rhombohedral BiInAsP in R3m, No. 160, periodic 4/4 multilayer / DFT-r2SCAN (remark: doubtful: it includes the strain energy of another functional's geometry) / energy of formation 0.07 eV/atom
cubic KRuO3 in Pm-3m, No. 221 / LAK (remark: doubtful: it includes the strain energy of another functional's geometry) / energy of formation -1.41 eV/atom
monoclinic Al2Ga2Se3STe2 in Cm, No. 8, periodic 1/1 multilayer / DFT-PBEsol / energy of formation -0.61 eV/atom
Sb3S2 in R-3m / SCAN (remark: doubtful: it includes the strain energy of another functional's geometry) / energy of formation -0.06 eV/atom
rhombohedral Ti3Ag3Pt2 in R-3m, No. 166, periodic 1/1 multilayer / DFT-HSE06 (remark: doubtful: it includes the strain energy of another functional's geometry) / energy of formation -0.19 eV/atom
trigonal YBiO3 in P3m1, No. 156, periodic 1/1 multilayer / RPA@r2SCAN / energy of formation -2.53 eV/atom
tetragonal Ni2ZnHgGa2 in P-4m2, No. 115, periodic 2/2 multilayer / DFT-r2SCAN / energy of formation -0.15 eV/atom
tetragonal Mn2CoIrPt4 in P4/mmm, No. 123, periodic 2/2 multilayer / DFT-HSE06 (remark: not the ground state; doubtful: it includes the strain energy of another functional's geometry) / energy of formation -0.48 eV/atom
MgCo2Zn3Sn2 in P3m1 / AM05 (remark: doubtful: it includes the strain energy of another functional's geometry) / energy of formation -0.06 eV/atom
Bf-TiB / r2SCAN-L (remark: doubtful: it includes the strain energy of another functional's geometry) / energy of formation -0.84 eV/atom; vs experiment: TiB (Pnma): formation enthalpy -38.3 kcal/mol, or -0.83 eV/atom (298 K, high-temperature equilibrium)
hexagonal La2O3 in P-3m1, No. 164 / DFT-PBEsol / energy of formation -3.47 eV/atom; vs experiment: formation enthalpy -428.6 kcal/mol (hexagonal, 298 K)
Cu3AsS4 in P-43m / DFT-HSE06 (remark: doubtful: it includes the strain energy of another functional's geometry) / energy of formation -0.25 eV/atom; vs experiment: Cu3AsS4 (Pmn21): formation enthalpy -172.2 kJ/mol (powder, 298 K, EMF)